Calculated properties

DFT-r2SCAN run on Ti3TaN4 (Pm-3m) finished: formation energy = -1.74 eV per atom
r2SCAN+D4 run on Pt2Te3 (R-3m) finished: volume = 24.1 Å³ per atom; vs measured: volume = 23.54 Å³/atom (diffraction)
r2SCAN+U run on MnTi6SnO16 (Cmm2) finished: largest atomic moment = 2.61 μB, magnetisation = 0.00 T, lead of parallel spins over the best other order = -4 meV per magnetic atom
DFT-r2SCAN run on Zr3O3N2 (P-1), He in an interstitial position finished: binding energy of one added He atom = -0.40 eV, volume that one added He atom takes up = 1.5 Å³, change of the cell's net moment with one He atom added = 0.00 μB
DFT-r2SCAN run on Hf5NbC6 (P-3m1) finished: formation energy = -1.02 eV per atom
DFT-r2SCAN run on CaHf4N6 (P2/m) finished: shear modulus = 94 GPa, Young's modulus = 236 GPa
DFT-r2SCAN run on Li31MnO8Cl16 (P4mm) finished: volume = 13.3 Å³ per atom
r2SCAN+rVV10 run on Na4Ag2VCl8 (I4/mmm) (remark: the magnetic order is undecided) finished: largest atomic moment = 2.49 μB, magnetisation = 0.00 T, lead of parallel spins over the best other order = 0.0 meV per magnetic atom